Calculations on Nb1 O4 V1 [Cmmm] ((001) biaxial strain, ε = -0.5%) with GGA-PBEsol yield a net magnetization of 0.31 Bohr magnetons per atom. With PET-OMat-S (machine-learned potential), we obtain for Al1 Ni2 W1 [Fm-3m] a cell volume per atom of 12.9 Å³ per atom. With GGA-PBE, we obtain for Nb1 Si4 Ta1 V2 [Pmmm] a density of states within about 0.2 eV of the Fermi energy of 0.588 states/eV per atom. With GGA-PBEsol, we obtain for dicalcium silicate (Ca2SiO4) [P21/c] (-1.5% [100] uniaxial strain) a unit-cell parameter a of 5.626 Å, a b-axis length of 8.242 Å, a c lattice constant of 9.124 Å, a crystal density of 3.067 g/cm^3, a mean NN distance of 1.826 Å and a shortest Ca–neighbor distance in the first coordination shell of 2.281 Å. Measurements on Ca2SiO4 (P21/c) find a = 5.505, b = 6.752 Å (synchrotron powder XRD, on the paper's own axes). Measurements on unstrained Ca2SiO4 (β, P21/c) find a density of 3.28 g/cm³ (293 K). Calculations on wurtzite GaSb [P63mc] (-3% biaxial strain in the (10-10) plane) with GGA-PBEsol yield an energy difference ΔE with respect to the unstrained lattice of 18.55 meV per atom and an average in-plane stress (tensile positive) of -3.574 GPa. With GGA-PBE, we obtain for Cd1 S4 Se2 Zn5 [P3m1] (-0.8% [1-100] uniaxial strain) an average electron effective mass of 0.13 mₑ. Calculations on Cd3 Cu2 P10 [R3m] (ε = +1% along [1-100], all other strain components zero) with GGA-PBEsol yield a directionally averaged hole effective mass (harmonic mean) of 0.314 mₑ, an energy difference ΔE with respect to the unstrained lattice of 0.876 meV per atom and an applied uniaxial stress (σ > 0 for tension) of 1.573 GPa. With DFT-LDA, we obtain for iron monosilicide (FeSi) [P213] (with the lattice vectors of RuSi) a density of states within about 0.2 eV of the Fermi energy of 1.090 states/eV per atom, a spin polarization ratio near the Fermi energy of -45.00 % and a highest spin magnetic moment among all atomic sites of 0.984 μ_B. Calculations on a nanosheet of Mo1 S4 V1 with GGA-PBE yield a density of states within about 0.2 eV of the Fermi energy of 0.365 states/eV per atom, a spin polarization ratio near the Fermi energy of 18.15 % and a highest spin magnetic moment among all atomic sites of 0.594 μ_B. Calculations on In1 N4 Sc1 Y2 [I-4m2] ((001) biaxial strain, ε = +1.5%) with PW91 yield an average electron effective mass of 0.34 mₑ. With r2SCAN meta-GGA, we obtain for NaSbO3 [P4/mbm] a cell volume per atom of 11.5 Å³ per atom. Experimentally, NaSbO3 (R-3) has a volume of 12.92 Å³/atom (diffraction). Calculations on Al2 Ge3 N8 Zn3 [Cmm2] with GGA-PBEsol yield a cell volume per atom of 11.3 Å³ per atom. With rev-vdW-DF2, we obtain for C5 Ge3 Si4 Sn4 [P3m1] (external pressure of 1.5 GPa) a cell volume per atom of 17.0 Å³ per atom. Calculations on SnPb2S3 [Immm] (+3% biaxial strain in the (001) plane) with PET-MAD-S 1.6 (machine-learned potential) (remark: without LO-TO splitting) yield a highest phonon wavenumber at q = 0 (without LO–TO splitting) of 205 cm^-1. With HSEsol, we obtain for Ba1 Fe2 O6 Ti1 [R3] a net magnetization of 0.00 Bohr magnetons per atom. Calculations on N4 Sc1 Ti3 [Pm-3m] with GGA-PBEsol yield a density of states within about 0.2 eV of the Fermi energy of 0.380 states/eV per atom. Calculations on S5 Se1 Sn6 [P-3m1] with PET-OMAD-S (machine-learned potential) yield a frequency of the lowest Γ-point optical mode (negative values denote imaginary frequencies) of 31.22 cm^-1. With DFT-LDA, we obtain for As1 Ca2 H1 [P-6m2] (external pressure of 6 GPa) an average electron effective mass of 1.30 mₑ. Calculations on Cd1 Mn1 Se2 [R-3m] ((0001) biaxial strain, ε = -1.2%) with GGA-PBEsol yield a cell volume per atom of 20.4 Å³ per atom. With vdW-DF-cx, we obtain for Re1 S2 Se2 W1 [P3m1] a density of states within about 0.2 eV of the Fermi energy of 0.495 states/eV per atom. With GGA-PBEsol, we obtain for PX-phase PTO ((001) biaxial strain, ε = +2%) an ε⊥ (normal to the (001) plane) of -0.980 %. With TASK, we obtain for Bi1 Mn1 Na1 [P4/nmm] ((110) biaxial strain, ε = -1.5%) a directionally averaged hole effective mass (harmonic mean) of 0.325 mₑ and a highest spin magnetic moment among all atomic sites of 4.322 μ_B. In the lab, unstrained Bi1 Mn1 Na1 (PbFCl type, P4/nmm) shows an ordered moment of 4.58 μB (for Mn, extrapolated to 0 K). Calculations on In2O3 [Pbcn] with DFT-LDA (remark: doubtful) yield a directionally averaged hole effective mass (harmonic mean) of 2.123 mₑ. With PET-OMat-S (machine-learned potential), we obtain for B1 cadmium telluride a cell volume per atom of 28.9 Å³ per atom. As measured, CdTe (F-43m) has a volume of 34.01 Å³/atom (diffraction). Calculations on Mo1 Ru1 Ta1 W1 [F-43m] ((001) biaxial strain, ε = +3%) with GGA-PBEsol yield a cell volume per atom of 16.0 Å³ per atom. With GGA-PBEsol, we obtain for chalcopyrite BeGeP2 (+3% [001] uniaxial strain) a calculated smallest valence-to-conduction band gap at the same k-point of 1.246 eV. With PET-OMat-S (machine-learned potential), we obtain for Ba2 O6 Sn1 Ti1 [Fm-3m] ((001) biaxial strain, ε = +2.4%) an energy difference ΔE with respect to the unstrained lattice of 12.71 meV per atom and an average in-plane stress (tensile positive) of 5.876 GPa. With GGA-PBE, we obtain for Pb2MgF6 [P-3m1] a ΔEf of -2.66 eV/atom. With GGA-PBE, we obtain for O2 Pb1 Sn1 [R3m] (+3% equibiaxial strain in (0001), other strain components zero) an energy difference ΔE with respect to the unstrained lattice of 13.20 meV per atom and an average in-plane stress (tensile positive) of 3.574 GPa. Calculations on anatase-type SnO2 [I41/amd] with GGA-PBEsol yield an ε∞ (isotropic average) of 4.400 and an orientationally averaged refractive index in the long-wavelength limit of 2.098. In experiments on SnO2 (P42/mnm), the electronic permittivity is 4.05 (average over crystal directions). In experiments on SnO2 (tetragonal, P42/mnm), the refractive index is 1.997 (293 K). Calculations on Au1 Bi1 S2 [P3m1] with GGA-PBEsol yield a mean NN distance of 2.575 Å, a c lattice constant of 6.920 Å and an average first-shell bond length around the S site of 2.615 Å. With r2SCAN meta-GGA, we obtain for Fe1 Mn1 O6 Sb1 [P42nm] a highest spin magnetic moment among all atomic sites of 4.120 μ_B.